Calculations on BiClCuP (Pmn21) with PW91 yield a GH of 10.65 GPa, a Young's modulus (Voigt–Reuss–Hill average) of 28.36 GPa, a Poisson's ratio νH in the Hill approximation of 0.331, a vL (polycrystal) of 2.698 km s⁻¹ and a transverse elastic wave velocity in the polycrystal of 1.356 km s⁻¹.
Calculations on NiPdSi2 (P21/m) with DFT (PBE) yield a ΔEf of -0.50 eV per atom.
Calculations on MoReTe4 (P-6m2) with r²SCAN+rVV10 yield a density of states within about 0.2 eV of the Fermi energy of 0.318 states/eV per atom, a spin polarization near the Fermi level of 78.44 % and a largest local spin magnetic moment μ_spin of 1.009 μB.
Calculations on lead-tin yellow type I (O4Pb2Sn) (P42/mbc) (biaxially strained by -1.2% in the (100) plane) with CHGNet 0.3.0 (machine-learned potential) yield an energy relative to the unstrained structure of -0.689 meV per atom and a direction-averaged in-plane stress σip (positive for tension) of -0.321 GPa.
Calculations on rock-salt BiGd (biaxially strained by -0.8% in the (111) plane) with DFT (PBEsol) (remark: doubtful: the average over energy may be far from the value at the Fermi level itself, and can even change the other way) yield a density of states within about 0.2 eV of the Fermi energy of 0.182 states/eV per atom, a mean carrier speed at the Fermi energy of 4.439 10⁵ m/s and a spin polarization near the Fermi level of -5.53 %.
Calculations on Co3Ni2Si10 (Immm) (biaxially strained by +3% in the (001) plane) with DFT (PBEsol) yield a volume of 13.0 Å³/atom.
With DFT (PBEsol), we obtain for AlNTi2 MAX phase (biaxially strained by -3% in the (0001) plane) a lattice constant a of 2.876 Å, a c of 13.77 Å, a density of 4.607 g/cm^3, a mean nearest-neighbour (NN) spacing of 2.229 Å, a d_min(N–first shell) of 2.037 Å and a longest center-to-vertex distance in the N coordination polyhedron of 2.037 Å. Measurements on unstrained AlNTi2 (H phase, P63/mmc) find a = 2.991, c = 13.619 Å and a density of 4.3 g/cm³ (from X-ray lattice parameters).
Calculations on IrSeTe (Pmn21) with DFT (PBE) yield a ΔEf of -0.22 eV per atom.
Calculations on TaNb2SbO10 (Pm) with MACE-MPA-0 (machine-learned potential) yield a frequency of the lowest Γ-point optical mode (negative values denote imaginary frequencies) of 37.93 cm^-1.
With PET-MAD-S 1.6 (machine-learned potential), we obtain for HfPtTaZn (P4mm) a ΔEf of -0.35 eV per atom.
Calculations on GeO4Si (Fmmm) (at 6 GPa) with DFT (PBE) (remark: doubtful) yield a harmonic average of the effective mass of holes over crystal directions of 1.702 m₀.
With PBE+U, we obtain for LiMnO4Rh (Imma) a largest local spin magnetic moment μ_spin of 3.264 μB.
Calculations on InN2Sc (Cm) with DFT (PBE) yield a ΔEf of -0.77 eV per atom.
With Stillinger-Weber (force field), we obtain for CdS5Zn4 (R3m) (biaxially strained by +2.4% in the (10-10) plane) a volume of 21.2 Å³/atom.
Calculations on HfO8Ti3 (Cm) with PET-OMAD-S (machine-learned potential) (remark: doubtful) yield a volume of 12.4 Å³/atom.
With DFT (PBEsol), we obtain for B2GaP3 (Cmc21) (+2.4% biaxial strain parallel to (100), zero out-of-plane strain) an energy relative to the unstrained structure of 16.61 meV per atom and a direction-averaged in-plane stress σip (positive for tension) of 7.655 GPa.
Calculations on a two-dimensional structure of MoS5SeW2 (uniaxially strained by +1% along a shortest lattice vector) with HSE06@PBE (remark: doubtful) yield a valence band maximum below the vacuum level of 5.96 eV.
With optB86b-vdW, we obtain for Co2P (Fm-3m) a density of states within about 0.2 eV of the Fermi energy of 0.526 states/eV per atom, a mean carrier speed at the Fermi energy of 4.861 10⁵ m/s, a GH of 114.4 GPa, a Young's modulus (Voigt–Reuss–Hill average) of 294.8 GPa, an elastic stiffness constant C11 of 439.4 GPa and an elastic stiffness constant C12 of 128.5 GPa.
With MACE-MPA-0 (machine-learned potential), we obtain for La2NiO4 (Fmmm) ([001]–[110] shear strain: +4.5%) a shear stress σs of 3.342 GPa.
Calculations on half-Heusler FeTeTi with DFT (PBEsol) yield a lattice constant a of 5.809 Å, a density of 7.837 g/cm^3 and a mean nearest-neighbour (NN) spacing of 2.515 Å.
Calculations on LaYS3 (P3m1) (+0.5% uniaxial strain along [11-20]) with DFT (PBEsol) yield an avg. transverse strain εT of -0.233 %.
With DFT (PBEsol), we obtain for rock-salt SSn (Fm-3m) a volume of 23.6 Å³/atom. Measurements on SSn (Fm-3m) find a volume of 24.39 Å³/atom (diffraction).
Calculations on MnO4PbSi (Pnma) with PBE+U yield a total magnetic moment per atom of 0.00 μB/atom.
With DFT (PBE), we obtain for CdMn3Te4 (P-3m1) (remark: not the ground state) a total magnetic moment per atom of 1.58 μB/atom.